First-principles data

α-lithium aluminate by r²SCAN => calculated bandgap 7.47 eV
Y3Al (Pm-3m) by r²SCAN => calculated bandgap 0.00 eV
HoBiSe3 (#62) by HSE (remark: 4f levels left out) => calculated bandgap 1.90 eV
Cu8Pt(BC4N4)7(CN)4 (P-42m) by HSE => calculated bandgap 0.00 eV
orthorhombic barium disilicide by HSE => calculated bandgap 1.28 eV; vs expt.: band gap = 1.24 eV (diffuse reflectance)
Ba2SrSc2O6 (I4/mmm) by HSE => calculated bandgap 4.03 eV
spinel Ho2CdS4 by HSE (remark: 4f levels left out) => calculated bandgap 2.07 eV
gadolinium iron borate (GdFe3(BO3)4) (#152) by r²SCAN+U => calculated bandgap 2.68 eV
Cs8AgCu16V7Se32 (P1) by HSE => calculated bandgap 0.35 eV
AgBi4Te7 (#164) by r²SCAN+D4 => calculated bandgap 0.00 eV
Hf35Ir (#187), NSP calculation by r²SCAN => calculated bandgap 0.00 eV
Bi6TeO12 (#148) by G0W0 with spin-orbit coupling => calculated bandgap 3.56 eV